First-principles data

Formula; Symmetry; Case; Theory; Remark; Result; measured
NaGaS2; I-42d; -; PBEsol; -; mean atomic volume 22.4 A^3/atom; -
TiTaSiGe; Pmmn; -1.2% biaxial strain in the (100) plane; MACE-MPA-0 (machine-learned potential); -; "strain-induced change in total energy 2.995 meV/atom; average in-plane stress (σxx + σyy)/2 (tensile > 0) -2.505 GPa"; -
Mo₃ReS₈; Imm2; -1.5% uniaxial strain along [100]; PBE+D3(BJ); -; "density of electronic states g(E) within roughly 0.4 eV on either side of the Fermi level 0.228 states/eV per atom; strain-induced change in total energy 2.293 meV/atom; tension-positive uniaxial stress -2.923 GPa"; -
MgCd4O5; I-4; -; PBEsol; doubtful: the gap is so narrow that the bands may be inverted; hole conductivity effective mass (directional harmonic mean) 0.187 m₀; -
SnGe; P3̄m1; -; WC; -; bulk modulus B0 49 GPa; -
InAlAsSb; P3m1; -; PBE+D3(BJ); -; mean atomic volume 29.0 A^3/atom; -
LiInCo₄Se₈; F4̄3m; -; HSE06; doubtful: the step to a band edge, which was taken from another method's bands, may not hold here; calculated electronic band gap 0.94 eV; -
MgZnSe₂; R3m; +1.5% uniaxial strain along [0001]; HSE06@PBE; -; calculated direct gap Eg,dir 2.586 eV; -
La₂Pd₂Bi; P4/mbm; -; PBE+SOC; -; density of electronic states g(E) within roughly 0.2 eV on either side of the Fermi level 0.659 states/eV per atom; -
InAl₂P₃; P3m1; -; PBE+D3(BJ); -; calculated direct gap Eg,dir 1.907 eV; -
CoPtAl₂; P4/mmm; +2% biaxial strain in the (001) plane; PBE; -; magnetic moment 0.18 μB/atom; -
Al₂SeS; R3m; -; PBE+D3(BJ); -; "lattice parameter along the a axis 3.637 angstrom; lattice parameter c 47.96 angstrom; theoretical density 2.993 g/cm^3; average distance from each atom to its closest neighbor 2.382 angstrom; shortest Se–X distance (X in the first shell) 2.427 angstrom; largest Se–ligand distance in the first coordination shell 2.427 angstrom"; -
rock-salt SnTe; Fm-3m; -; PET-OMat-S (machine-learned potential); -; bulk modulus B0 41 GPa; bulk modulus = 43.5 GPa (cubic, 300 K)
HgSnSTe; R3m; -; MACE-MPA-0 (machine-learned potential); -; lowest optical-branch frequency at the BZ center (negative for an imaginary mode) 43.63 cm^-1; -
HfNiGe; F4̄3m; -1% biaxial strain in the (001) plane; MACE-MPA-0+D3(BJ) (machine-learned potential); without LO-TO splitting; highest-frequency Γ mode without LO–TO splitting 238 cm^-1; -
MgZnO₂; P6̄m2; -; MACE-MPA-0 (machine-learned potential); -; enthalpy of formation -2.15 eV per atom; -
TiIrGe₂; Pmn2₁; -; AM05; -; mean atomic volume 15.8 A^3/atom; -
ScGe2TaO6; Fm-3m; -; PBE; -; average electron effective mass 0.28 m₀; -
KNaMn₂F₇; Imma; -; r2SCAN; -; maximum spin magnetic moment on a single atom 4.460 μ_B; -
B2 ScPt; Pm-3m; -; rev-vdW-DF2; -; "density of electronic states g(E) within roughly 0.2 eV on either side of the Fermi level 0.627 states/eV per atom; average Fermi velocity 6.866 10⁵ m/s; Voigt–Reuss–Hill shear modulus 44.48 GPa; modulus of elasticity (Hill average) 121.2 GPa; single-crystal elastic constant C11 185.8 GPa; single-crystal elastic constant C12 128.0 GPa"; -
Bi₂Se; P3̄m1; -; PBE+D3; -; mean atomic volume 31.4 A^3/atom; -
GeSi7C8; Pm; -; TPSS; doubtful: it includes the strain energy of another functional's geometry; enthalpy of formation -0.27 eV per atom; -
In₆SbAs₅; P3m1; -; MACE-MPA-0 (machine-learned potential); -; enthalpy of formation -0.21 eV per atom; -
Ba2CdB6O12; R-3; +1.5% shear strain between [1-100] and [0001]; PBE; -; "strain-induced change in total energy 0.094 meV/atom; shear component of the stress tensor 0.163 GPa"; -
SrTiO₃; Imma; -0.8% biaxial strain in the (001) plane; r²SCAN+rVV10; -; average electron effective mass 0.66 m₀; SrTiO3 (Pm-3m): electron mass = 1.5 mₑ (a cyclotron mass, at a low temperature, by quantum oscillations, on electron-doped single crystals)
InTe; P63/mmc; -; LDA (VWN); doubtful: it includes the strain energy of another functional's geometry; relative energy vs. the C2/m polymorph -4.80 meV/atom; -
ZrReS2Te2; P-6m2; at 2 GPa; r²SCAN+D3(BJ); -; mean atomic volume 21.8 A^3/atom; -
GeBr₄; P2₁/c; +1.5% biaxial strain in the (001) plane; r²SCAN+D3(BJ); -; "strain-induced change in total energy 0.530 meV/atom; average in-plane stress (σxx + σyy)/2 (tensile > 0) 0.206 GPa"; -
PbAl₂SnO₆; I4̄2m; -; SevenNet-l3i5 (machine-learned potential); -; enthalpy of formation -1.98 eV per atom; -
rock-salt SnS; -; -; LDA; -; "longitudinal wave velocity of the polycrystalline aggregate 4.600 km/s; aggregate shear-wave velocity VS 2.597 km/s; Debye temperature from elastic constants 301.2 K"; "SnS (Pnma): longitudinal speed of sound = 3715 m/s (ultrasonic pulse echo), transverse speed of sound = 1701 m/s (ultrasonic pulse echo); SnS (phase not stated): Debye temperature = 270 K (80 K)"
Ta₃NbO₁₀; Pmm2; -; PBEsol; -; mean atomic volume 12.3 A^3/atom; -
Ta₂O₅; C2/m; -; PBEsol; -; enthalpy of formation -2.90 eV per atom; Ta2O5 (phase not stated): formation enthalpy = -489 kcal/mol (298 K)